As2In3P (Imm2, No. 44) by r²SCAN+D3(BJ) (remark: without LO-TO splitting) → maximum zone-center phonon frequency (no LO-TO splitting) 316 cm-1
CaLiSn (P6_3/mmc, No. 194) by PET-OMAD-S (machine-learned potential) (remark: without LO-TO splitting) → maximum zone-center phonon frequency (no LO-TO splitting) 278 cm-1
O5SbTa (I4mm, No. 107) by MACE-MPA-0+D3(BJ) (machine-learned potential) (remark: without LO-TO splitting) → maximum zone-center phonon frequency (no LO-TO splitting) 967 cm-1
AsIn4P2Sb (P-4m2, No. 115), at a pressure of 4 GPa by GFN1-xTB (tight binding) (remark: without LO-TO splitting) → maximum zone-center phonon frequency (no LO-TO splitting) 365 cm-1
RuSi2 (Fm-3m), on the lattice of CoSi2 by PBE (remark: without LO-TO splitting) → maximum zone-center phonon frequency (no LO-TO splitting) 383 cm-1
gallium (Ga) (Cmce, No. 64), -3% (001) biaxial strain by PBEsol (remark: without LO-TO splitting) → maximum zone-center phonon frequency (no LO-TO splitting) 251 cm-1; vs observed: unstrained Ga (Cmce): highest zone-centre phonon = 246 cm⁻¹ (Raman scattering)
Sn2GeC2 (Imm2) by LDA (remark: without LO-TO splitting) → maximum zone-center phonon frequency (no LO-TO splitting) 841 cm-1
MgPbSe2 (R3m) by MACE-MPA-0 (machine-learned potential) (remark: without LO-TO splitting) → maximum zone-center phonon frequency (no LO-TO splitting) 245 cm-1
WC-type niobium mononitride (P-6m2, No. 187), +0.75% (11-20) biaxial strain by SevenNet-l3i5 (machine-learned potential) (remark: without LO-TO splitting) → maximum zone-center phonon frequency (no LO-TO splitting) 526 cm-1
Ge3S2Se (P-3m1, No. 164) by PET-OMAD-S (machine-learned potential) (remark: without LO-TO splitting) → maximum zone-center phonon frequency (no LO-TO splitting) 239 cm-1
HfIn2MgO6 (P-3m1, No. 164), ε_[11-20] = +2.25%, uniaxial by r²SCAN (remark: without LO-TO splitting) → maximum zone-center phonon frequency (no LO-TO splitting) 686 cm-1
Al2SSe (P-3m1, No. 164), using the Ga2SeS cell parameters by MACE-MPA-0+D3(BJ) (machine-learned potential) (remark: without LO-TO splitting) → maximum zone-center phonon frequency (no LO-TO splitting) 415 cm-1
AuCu5Sn6 (P-3m1, No. 164) by PBEsol (remark: without LO-TO splitting) → maximum zone-center phonon frequency (no LO-TO splitting) 246 cm-1
GeSi3 (P2/m, No. 10), +0.8% (001) biaxial strain by GFN1-xTB (tight binding) (remark: without LO-TO splitting) → maximum zone-center phonon frequency (no LO-TO splitting) 437 cm-1; vs observed: Si0.75Ge0.25 (diamond-type random alloy, Fd-3m): highest zone-centre phonon = 502 cm⁻¹ (film, 300 K, Raman scattering)
Ga4SSeTe2 (Cm, No. 8) by PET-OMAD-S+D3(BJ) (machine-learned potential) (remark: without LO-TO splitting) → maximum zone-center phonon frequency (no LO-TO splitting) 317 cm-1
CdMg3S8Zn4 (Pm, No. 6) by MACE-MPA-0 (machine-learned potential) (remark: without LO-TO splitting) → maximum zone-center phonon frequency (no LO-TO splitting) 355 cm-1
NbReS8W2 (Pmm2, No. 25) by GFN1-xTB (tight binding) (remark: doubtful: it relaxed to a cell whose proportions differ from the given one's by over 8%; without LO-TO splitting) → maximum zone-center phonon frequency (no LO-TO splitting) 447 cm-1
GeSe2Sn, ultrathin sheet, +3.2% in-plane uniaxial strain perpendicular to the shortest lattice vector, other dimensions fixed by CHGNet 0.3.0 (machine-learned potential) (remark: without LO-TO splitting) → maximum zone-center phonon frequency (no LO-TO splitting) 178 cm-1
InScN2 (P3m1), on the lattice of InAlN2 by PBEsol (remark: without LO-TO splitting) → maximum zone-center phonon frequency (no LO-TO splitting) 685 cm-1
PbFCl-type BaBrF by PBEsol (remark: without LO-TO splitting) → maximum zone-center phonon frequency (no LO-TO splitting) 262 cm-1
Nb3Cu (Pm-3m) by PET-OMat-S (machine-learned potential) (remark: without LO-TO splitting) → maximum zone-center phonon frequency (no LO-TO splitting) 227 cm-1
MoTi (Cmmm, No. 65), ε_[001] = +1%, uniaxial by LDA (remark: without LO-TO splitting) → maximum zone-center phonon frequency (no LO-TO splitting) 239 cm-1
cubic gallium antimonide by r²SCAN (remark: without LO-TO splitting) → maximum zone-center phonon frequency (no LO-TO splitting) 223 cm-1; vs observed: highest zone-centre phonon = 226 cm⁻¹ (by Raman scattering, on a bulk sample)
Mo3N4W (P-3m1, No. 164) by PET-MAD-S 1.6 (machine-learned potential) (remark: without LO-TO splitting) → maximum zone-center phonon frequency (no LO-TO splitting) 582 cm-1